According to r2SCAN, C1 Si5 in #156 has a cell length a of 3.597 Å, a cell parameter along the c axis of 8.977 Å, a calculated density of 2.516 g/cc and an avg. NN distance r$_{NN}$ of 2.130 Å.
At the r2SCAN level, ordered Ca$_4$NBiTe$_{0.5}$Se$_{0.5}$ in #38 shows an E$_{form}$ of -1.4 eV per atom.
According to MACE-MPA-0+D3(BJ) (machine-learned potential), In2 N4 Sn1 Zn1 in #82 (keeping the ZnGa$_2$SnN$_4$ lattice) (remark: without LO-TO splitting) has an ω$_{max}$(Γ) of 715 cm⁻¹.
At the optB88-vdW level, Ga4AlP5 in I-4m2 shows a cell volume per atom of 21 Å3/atom.
At the PET-OMAD-S (machine-learned potential) level, Al4 N3 P1 in #6 ((001)-plane biaxial strain: -1.5%) shows a strain energy of 4.270 meV/atom and an average in-plane normal stress (+ tensile, − compressive) of -3.658 GPa.
At the HSE06 level, B2 Hf1 Zr2 in #12 shows a theoretical E$_{gap}$ of 0.0 eV.
At the PET-OMat-S (machine-learned potential) level, Cu2 Se1 Si1 Te2 in #36 shows an E$_{form}$ of -0.1 eV per atom.
According to RS-DDH, ordered MgS$_{0.5}$Se$_{0.5}$ in #166 has a theoretical E$_{gap}$ of 3.1 eV.
At the r2SCAN+SOC level, Au4 Hg2 La5 Y1 in #107 shows a cell volume per atom of 27 Å3/atom.
At the SCAN+rVV10 level, F6 Li2 Ti1 in #162 shows a directional harmonic mean hole mass ⟨1/m$_h$*⟩⁻¹ of 2.181 mₑ.
At the PBEsol level, Ta2Se3 in P21/m (-3% biaxial strain in the (010) plane, other dimensions held) (remark: without LO-TO splitting) shows an ω$_{max}$(Γ) of 298 cm⁻¹.
According to HSE06, Cu1 Ga3 P2 Te2 in #115 has a cell volume per atom of 24 Å3/atom.
According to r2SCAN, Bi1 Nb2 O8 Sb1 in #2 has a cell volume per atom of 14 Å3/atom.
At the LDA level, Ga4AlAs2Sb3 in Cm shows a cell volume per atom of 26 Å3/atom.
According to PBEsol, wurtzite CdSe in P63mc (+0.5% biaxial strain in the (10-10) plane) has a cell volume per atom of 28 Å3/atom. Measurements on unstrained CdSe (P63mc) find a volume of 28.05 Å³/atom (diffraction).
According to PBEsol+D3(BJ), CdSnSe2 in P4/mmm has an E$_{form}$ of -0.5 eV per atom.
According to HSE06, triclinic RbSnGaF6 in P1 (lattice parameters set to RbSnAlF6 values) has a theoretical direct band gap of 5.943 eV.
According to SCAN, Nb1 Ru1 Ta2 in #123 ((100)-plane biaxial strain: -1.5%) has a cell volume per atom of 16 Å3/atom.
According to DD-r2SCANH, alpha-WSnO$_4$ ((001)-plane biaxial strain: +1%) has a theoretical direct band gap of 2.827 eV. In experiments on unstrained WSnO4 (β (cubic), P213), the band gap is 2.7 eV (direct, approximate).
According to HSE06+D3(BJ), 1T-NbTe2 in P-3m1 (+2.25% uniaxial strain along [11-20]) has a density of states within about 0.2 eV of the Fermi energy of 0.504 states/eV per atom, an average Fermi velocity of 5.780 10⁵ m/s, a strain energy of 3.816 meV/atom and a σ (uniaxial, tension positive) of 2.417 GPa.
According to vdW-DF-C09, Ge1 Ir3 Mn3 Mo3 Si2 in #44 has a total magnetic moment per atom of 0.5 Bohr magnetons per atom.
At the r2SCAN level, Al1 Mg1 Y2 in #123 (keeping the Y$_2$ZnAl lattice) shows an in-plane ρλ product of 22.52 10⁻¹⁶ Ω m² and a ρ$_{0λ}$ along c of 23.20 10⁻¹⁶ Ω m².
According to r2SCAN, Fe3 Ge1 in #221 has a cell volume per atom of 12 Å3/atom. As measured, Fe3 Ge1 (P63/mmc) has a volume of 12.21 Å³/atom (diffraction).
At the LDA level, Cs2MgCdAs2 in P-4m2 shows a theoretical E$_{gap}$ of 0.4 eV.